Calculated properties

We ran HSE06 on aragonite-type lanthanum borate (at 6 GPa) and found that its computed lowest direct band-gap energy E_dir is 6.971 eV.
Experimentally, unstrained Si3N4 (Fd-3m) has a band gap of 4.85 eV (powder, soft X-ray emission and absorption). When β-Si3N4 [P63/m] (+3% biaxial strain in the (11-20) plane) is calculated with HSE06, the computed lowest direct band-gap energy E_dir is 5.521 eV.
We ran HSE06@PBE on trigonal ordered AlTe0.25Se0.5S0.25 [P3m1] and found that its computed lowest direct band-gap energy E_dir is 1.961 eV.
We ran GGA-PBE on tetragonal MgLa2O4 [I4/mmm] (+0.8% uniaxial strain along [110]) and found that its computed lowest direct band-gap energy E_dir is 2.619 eV.
When tetragonal tellurium dibromide [P4_2/mnm] is calculated with r2SCAN+D3(BJ), the computed lowest direct band-gap energy E_dir is 1.006 eV.
In the lab, SiO2 (P42/mnm) shows an optical gap of 8.75 eV (single crystal, 290 K, optical absorption threshold). We ran PBE0@PBE on SiO2 [I41/amd] and found that its computed lowest direct band-gap energy E_dir is 9.697 eV.
When Sb2Se2Te [R-3m] (+1% biaxial strain in the (0001) plane) is calculated with PBE+D3 (remark: doubtful: the gap is so narrow that the bands may be crossed or inverted), the computed lowest direct band-gap energy E_dir is 0.083 eV.
When orthorhombic B2NP [Cmm2] (at 2 GPa) is calculated with PBEsol0, the computed lowest direct band-gap energy E_dir is 2.390 eV.
We ran HSE06@PBE on tetragonal Sr3O2Se [I4/mmm] and found that its computed lowest direct band-gap energy E_dir is 3.401 eV.
Experimentally, MgZn2O3 (alloy, P63mc) has a band gap of 3.99 eV (film, optical transmission). When orthorhombic MgZn2O3 [Imm2] (at 10 GPa) is calculated with HSE06@PBE, the computed lowest direct band-gap energy E_dir is 3.483 eV.
When monoclinic ordered Sc0.5Al0.5N [C2/m] (+1.6% biaxial strain in the (010) plane) is calculated with GGA-PBE, the computed lowest direct band-gap energy E_dir is 1.641 eV.
When a freestanding sheet of GeSc2SeTe3 (+0.5% biaxial strain in its plane) is calculated with rev-vdW-DF2 (remark: doubtful: the gap is so narrow that the bands may be crossed or inverted), the computed lowest direct band-gap energy E_dir is 0.516 eV.